Simulation summary

r2SCAN meta-GGA gives SrCaAgSi3 (Fmmm, No. 69) a V/N of 22.7 Å³/atom. r2SCAN meta-GGA predicts that MnFe6Al5 (Cmmm) has a V/N of 12.6 Å³/atom. r2SCAN meta-GGA gives V4SiAs2 (I4/mcm, No. 140) a V/N of 14.7 Å³/atom. r2SCAN+rVV10 predicts that C10H16N4Se3 (P2_1, No. 4) has a V/N of 10.3 Å³/atom. r2SCAN meta-GGA gives trinickel tetrasulfide (Ni3S4) (C2/m, No. 12) a V/N of 14.7 Å³/atom. As measured, Ni3S4 (Fd-3m) has a volume of 15.10 Å³/atom (diffraction). r2SCAN+rVV10 predicts that AgPoBr4 (Cccm, No. 66) has a V/N of 31.7 Å³/atom. r2SCAN+rVV10 gives La2AsSe (I4_1/amd, No. 141) a V/N of 28.8 Å³/atom. r2SCAN+rVV10 gives CaBr4 (P-1, No. 2) a V/N of 30.6 Å³/atom. r2SCAN meta-GGA predicts that NiAuAs2 (P-3m1, No. 164) has a V/N of 17.0 Å³/atom. r2SCAN meta-GGA gives Y7Pd2Te2 (Imm2, No. 44) a V/N of 27.7 Å³/atom. r2SCAN meta-GGA gives NiZr2Se4 (Cm, No. 8) a V/N of 21.9 Å³/atom. r2SCAN meta-GGA predicts that Rb2NaZnF6 (Fm-3m, No. 225) has a V/N of 14.9 Å³/atom. r2SCAN+rVV10 gives C18H20MnN4O8 (P-1, No. 2) a V/N of 9.1 Å³/atom. r2SCAN meta-GGA gives ordered ZrAs0.5P0.5 (P6_3/mmc, No. 194) a V/N of 19.5 Å³/atom. r2SCAN+rVV10 predicts that TlAuThTe3 (Cmcm, No. 63) has a V/N of 32.0 Å³/atom. r2SCAN meta-GGA predicts that Cu4Ge (Imma) has a V/N of 12.3 Å³/atom. r2SCAN meta-GGA predicts that NbVSnC (P-3m1, No. 164) has a V/N of 14.7 Å³/atom. r2SCAN+U predicts that FrNi(CO3)2 (R-3, No. 148) has a V/N of 14.4 Å³/atom. r2SCAN+rVV10 gives Zr3TaS8 (R-3m) a V/N of 22.2 Å³/atom. r2SCAN meta-GGA predicts that FeNi5Ir2 (Pbam, No. 55) has a V/N of 11.8 Å³/atom. r2SCAN+rVV10 gives C12H12EuNaO12 (C222_1, No. 20) a V/N of 10.2 Å³/atom. r2SCAN meta-GGA gives Y3MgRhIr2Zn2 (Amm2, No. 38) a V/N of 19.3 Å³/atom. r2SCAN+U gives CaZnFe(AsO4)2(O2) (P-1, No. 2) a V/N of 12.3 Å³/atom. r2SCAN meta-GGA predicts that CaLaGaGe (Amm2) has a V/N of 26.5 Å³/atom. r2SCAN meta-GGA gives PdGa4 (P-421c) a V/N of 17.0 Å³/atom. r2SCAN+rVV10 predicts that CmI2Br (C2/m) has a V/N of 42.2 Å³/atom. r2SCAN meta-GGA predicts that Mg2AuZn (P2_1/m, No. 11) has a V/N of 18.0 Å³/atom. r2SCAN meta-GGA predicts that Zr5In (Cmmm, No. 65) has a V/N of 22.8 Å³/atom. r2SCAN+rVV10 predicts that Pb3Se2Cl2 (C2/m, No. 12) has a V/N of 30.5 Å³/atom. r2SCAN+U gives NaLi2CrCl6 (C2/c, No. 15) a V/N of 21.9 Å³/atom. r2SCAN meta-GGA predicts that Au7P10I (P-62m, No. 189) has a V/N of 21.0 Å³/atom. Measurements on Au7P10I (P-62m) find a volume of 20.36 Å³/atom (diffraction). r2SCAN meta-GGA predicts that CuGaAl6 (P4/mmm, No. 123) has a V/N of 15.3 Å³/atom.